Computed values

- hexagonal GaS (#194): r2SCAN+D3(BJ) density of states within about 0.2 eV of the Fermi level 0.265 states/eV per atom, mean Fermi velocity 8.816 10⁵ m/s, energy relative to the R3m structure 370.1 meV/atom
- rhombohedral ZnLuAsO (#166): PBEsol lowest optical phonon at the zone centre (negative if imaginary) 65.59 cm⁻¹
- trigonal GaZnRbBr6 (#149): r²SCAN (remark: doubtful) hole mass (harmonic mean over directions) 1.424 m_e
- tetragonal RuK2O2Cl4 (#139): r²SCAN (remark: doubtful: two programs disagree under PBEsol) lowest optical phonon at the zone centre (negative if imaginary) -132.1 cm⁻¹
- trigonal ordered PbSe0.5Te0.5 (#156), under an applied pressure of 0.5 GPa: r²SCAN volume 39.0 Å³/atom
- tetragonal In5AgY (#123): LDA volume 23.1 Å³/atom
- EuGe2-type BaSi2, -1.5% (11-20) biaxial strain: WC (remark: doubtful) mean Fermi velocity 5.584 10⁵ m/s
- cubic Zn5Sr (#216): PET-OMAD-S (machine-learned potential) volume 18.1 Å³/atom; vs measured: Zn5Sr (Pnma): volume = 19.59 Å³/atom (diffraction)
- orthorhombic Ni2Rh3CoAl2 (#69): N12 energy of formation -0.45 eV/atom
- trigonal ordered ZnSe0.5Te0.5 (#156), under an applied pressure of 0.5 GPa: PBEsol volume 24.9 Å³/atom
- tetragonal CuLaBaO4 (#107): LDA density of states within about 0.2 eV of the Fermi level 0.280 states/eV per atom
- monoclinic AgNaY2S4 (#6): PBEsol (remark: doubtful) mean electron mass 0.74 m_e
- trigonal Zn5CdS5Se (#156): r²SCAN lattice constant a 3.890 Å, lattice constant c 19.23 Å, density 4.472 g/cm³, mean distance to the nearest neighbour 2.356 Å
- tetragonal Mg2KCsAs2 (#99): r2SCAN+SOC volume 29.5 Å³/atom
- Cu2CdSnS2Se2 (C2), +1.5% biaxial strain in the (001) plane: M06-2X theoretical band gap 3.60 eV
- tetragonal ZnInMg2Sr (#107), at the lattice parameters of SrMg2InSn: r²SCAN resistivity times mean free path, ρλ (along c) 11.68 10⁻¹⁶ Ω m²
- Ba2IrH5 (I4mm): PBEsol shear modulus (Hill average) 18.37 GPa, Young's modulus (Hill average) 47.60 GPa, elastic constant C11 57.99 GPa, elastic constant C12 30.83 GPa, elastic constant C13 24.74 GPa
- monoclinic Al2Ca3As4 (#15), +1.2% (010) biaxial strain: PBEsol lowest optical phonon at the zone centre (negative if imaginary) 65.21 cm⁻¹
- cubic VAu3Se4 (#215): PBEsol elastic constant C44 12.92 GPa, Poisson's ratio (Hill average) 0.311, longitudinal speed of sound in a polycrystal 2.735 km/s, transverse speed of sound in a polycrystal 1.433 km/s, elastic Debye temperature 160.6 K
- TiVSi (P4/nmm), +2% uniaxial strain along [100], other dimensions held: r²SCAN theoretical band gap 0.00 eV
- rhombohedral Rh2ZrHfAs2 (#160), at the lattice parameters of HfZrRh2Sb2: rMGGAC theoretical band gap 0.80 eV
- monoclinic Al4GaInN5As (#8): PBEsol longitudinal speed of sound in a polycrystal 7.075 km/s, transverse speed of sound in a polycrystal 3.739 km/s, elastic Debye temperature 529.8 K
- SrLaAuSTe2 (Cmcm): r²SCAN hole mass (harmonic mean over directions) 0.405 m_e
- orthorhombic Sn4SrSe2S3 (#71): HISS theoretical smallest direct gap 0.668 eV
- tetragonal GaTiLu (#129): MACE-MPA-0 (machine-learned potential) (remark: doubtful: it relaxed to a cell whose proportions differ from the given one's by over 8%) elastic constant C44 41.54 GPa, Poisson's ratio (Hill average) 0.287, longitudinal speed of sound in a polycrystal 4.203 km/s, transverse speed of sound in a polycrystal 2.296 km/s, elastic Debye temperature 277.8 K
- tetragonal RhFr2F5 (#123): rMS-RPBEl net moment 0.00 μB/atom
- monoclinic SnCa2GeSe4 (#10), -0.75% (001) biaxial strain: MACE-MPA-0 (machine-learned potential) lowest optical phonon at the zone centre (negative if imaginary) -44.65 cm⁻¹
- trigonal NbTi2Zr3N6 (#156): HSE06 density of states within about 0.4 eV of the Fermi level 0.320 states/eV per atom
- tetragonal AuTi2H2 (#139): r²SCAN (remark: without LO-TO splitting) top optical phonon 1329 cm-1
- orthorhombic CrNb5 (#65), under an applied pressure of 15 GPa: PBEsol density of states within about 0.2 eV of the Fermi level 1.177 states/eV per atom
- tetragonal TaZnN2 (#123): RPA@r2SCAN energy of formation -0.56 eV/atom
- tetragonal ScCaSb (#129): PBEsol (remark: doubtful) phonon-limited resistivity at 300 K 82.8 μΩ cm